Calculated properties

In the lab, SnAu (P63/mmc) shows a volume of 22.35 Å³/atom (diffraction). We ran HSE12 on δ-SnAu [P63/mmc] and found that its atomic volume is 23 Å^3/atom. When V3PtB4 [Pmmm, No. 47] is calculated with PBEsol, the atomic volume is 9 Å^3/atom. Measurements on FePt3 (Pm-3m) find a formation enthalpy of -82.78 kJ/mol (high-temperature direct synthesis calorimetry). We ran PBEsol on FePt3 [P4/mmm, No. 123] (remark: not the ground state) and found that its formation enthalpy is -0.1 eV atom⁻¹. When Ni2Cu4Al [R3m, No. 160] (-2.4% biaxial strain in the (0001) plane) is calculated with PET-OMat-S (machine-learned potential), the E(ε) − E(0) is 12.82 meV atom⁻¹ and the average of the two in-plane principal stresses (tension taken as positive) is -7.670 GPa.